- K2ZnSe2 [Ibam]: TM volume 28.5 Å³/atom
- Rb2ThAu2Te4 [C2/m]: DFT (PBEsol) volume 34.5 Å³/atom
- SnGe5 [P3m1], at 3 GPa: hybrid DFT (HSE06) volume 23.9 Å³/atom
- Ga4PAsSb2 [Pmm2]: hybrid DFT (HSE06) volume 25.1 Å³/atom
- In5N2As3 [I-4m2]: DFT (PBEsol) volume 22.2 Å³/atom
- A15 Mo3Sn [Pm-3n], +1.6% biaxial strain in the (110) plane: TM volume 16.7 Å³/atom
- In2Al5P3As4 [R3m]: PET-OMAD-S (machine-learned potential) volume 23.2 Å³/atom
- Mg2Cd3Se2Te3 [Imm2], at 2 GPa: DFT (r2SCAN) volume 30.5 Å³/atom
- SrZnO2 [R-3m], P = 6 GPa: DFT (PBEsol) volume 16.9 Å³/atom; vs measured: SrZnO2 (Pnma) at ambient pressure: volume = 13.90 Å³/atom (diffraction)
- CdPb2SeTe2 [I-4m2]: DFT (r2SCAN) volume 40.9 Å³/atom
- CoNiGa2 [P4/mmm]: SevenNet-0 (machine-learned potential) volume 12.1 Å³/atom
- Ge4SnSSe4 [R3m]: SOGGA11 volume 21.2 Å³/atom
- Sb3GaS4Te2 [Cm]: SOGGA volume 30.1 Å³/atom
- AgPd [I41/amd]: DFT (LDA) volume 15.1 Å³/atom
- ordered Si0.5Sn0.5 [Cm], P = 1.5 GPa: DFT (PBEsol) volume 26.0 Å³/atom
- Lu3InS6 [R3]: SevenNet-0 (machine-learned potential) volume 23.7 Å³/atom
- CdHgZn2S4 [R3m], -4.5% [11-20] uniaxial strain: r²SCAN+D3(BJ) volume 21.8 Å³/atom
- GeSi2 [P-3m1]: MS1 volume 20.9 Å³/atom
- Ga4AlP4As [I-4m2]: DFT (r2SCAN) volume 20.8 Å³/atom
- NbW [Cmme]: r²SCAN+D3(BJ) volume 16.6 Å³/atom
- ordered GaSb0.5P0.5 [P-4m2]: DFT (LDA) volume 23.6 Å³/atom
- Pt2AgAu [P2/m]: DFT (PBEsol) volume 15.8 Å³/atom
- Zr4Nb4Al3Ga [Amm2]: HSE12s volume 19.2 Å³/atom
- Ti3TaNb2W3Al3 [Imm2]: HSEsol+SOC volume 16.0 Å³/atom